DFT results

crystal; space group; system; functional; remark; volume [Å^3/atom]; measured
GaInAs2; Pmc21; -; PBEsol; -; 25.4; -
Y2Hf2Ir3; R-3m; -; SevenNet-0 (machine-learned potential); doubtful: it relaxed to a cell whose proportions differ from the given one's by over 8%; 22.1; -
cubic ZnTiF₆; Fm3̄m; at 4 GPa; r²SCAN; -; 14.1; -
monoclinic Sr₂FeNbO₆; C2/m; +1.2% uniaxial strain along [010]; r2SCAN+rVV10; not the ground state; 12.5; -
trigonal CaNa₂Se₂; P3̄m1; -; PBEsol; -; 25.2; -
monoclinic AgSnGe₂Te₄; P2/m; -0.75% uniaxial strain along [010]; PBEsol; -; 26.1; -
orthorhombic GeBi₂S₂Te₂; Pmm2; at 1 GPa; PET-OMat-S (machine-learned potential); -; 30.6; -
trigonal Fe₃Co₄Pt₃; P3m1; -; EAM (force field); -; 12.2; -
rhombohedral RbBrCl₂; R3̄m; -1% biaxial strain in the (0001) plane; PET-OMAD-S (machine-learned potential); -; 29.3; -
tetragonal Sc₅As₄S; I4/mmm; -; HSE06; -; 19.9; -
monoclinic TaPtS₄; P2/m; -; r2SCAN+D3(BJ); -; 19.9; -
rhombohedral Sc₄AgHg₂In; R3̄m; -; PBEsol; -; 20.7; -
stannite Cu₂ZnGeSe₄; I4̄2m; -; LDA; -; 20.9; volume = 21.73 Å³/atom (diffraction)
cubic W₄Ta₃Mo₉; Pm3̄m; -; r²SCAN; -; 16.1; -
monoclinic LiCdCl₃; C2/m; -; r2SCAN+D3(BJ); -; 24.4; -
RuPt2Ni2Ga5; P4mm; -; PBEsol; -; 13.3; -
Sr2Ta2O7; Cmc21; +3% biaxial strain in the (001) plane; PBEsol; -; 14.5; unstrained Sr2Ta2O7 (Cmc21): volume = 13.84 Å³/atom (diffraction)
tetragonal CaPb₂S₃; I4/mmm; -; optB88-vdW; -; 25.6; -
tetragonal RhPd₄Zn₅; P4/mmm; -; PBEsol; -; 13.6; -
rhombohedral MgCd₄S₃Te₂; R3m; +3% uniaxial strain along [0001]; MACE-MPA-0+D3(BJ) (machine-learned potential); -; 29.0; -
tetragonal GeHfO₃; P4mm; -; LDA; -; 13.2; -
trigonal Ti₆O; P3̄1m; -; GFN1-xTB (tight binding); -; 15.8; volume = 15.43 Å³/atom (diffraction)
orthorhombic Al₂SiO₅; Cmcm; -; r²SCAN; -; 9.2; Al2SiO5 (P-1): volume = 9.13 Å³/atom (diffraction)
Lu2PBi; P4/nmm; -; PBEsol; -; 27.3; -
BaPdS2; Cmcm; -; HSE06; -; 25.8; -
monoclinic K₄TlInCl₆; C2/m; +1.5% biaxial strain in the (010) plane; HSE06; -; 33.3; -
YPt2B2C; I4/mmm; -2% uniaxial strain along [001]; r²SCAN; -; 12.7; -
Ag2CdGeTe3S; Cm; Cm order with 50% unlike pairs; PET-OMat-S (machine-learned potential); -; 30.6; -
trigonal BaFeSbO₆; P312; spins alternating (10-10) planes; r²SCAN; -; 14.6; -
RhSn4; P3121; at 2 GPa; PET-OMAD-S (machine-learned potential); -; 22.2; -
orthorhombic Hg₄ZnSe₄Te; Imm2; -1% biaxial strain in the (001) plane; Stillinger-Weber (force field); -; 27.9; -
LiZrCoSi; P4/nmm; -; PBEsol; -; 13.3; -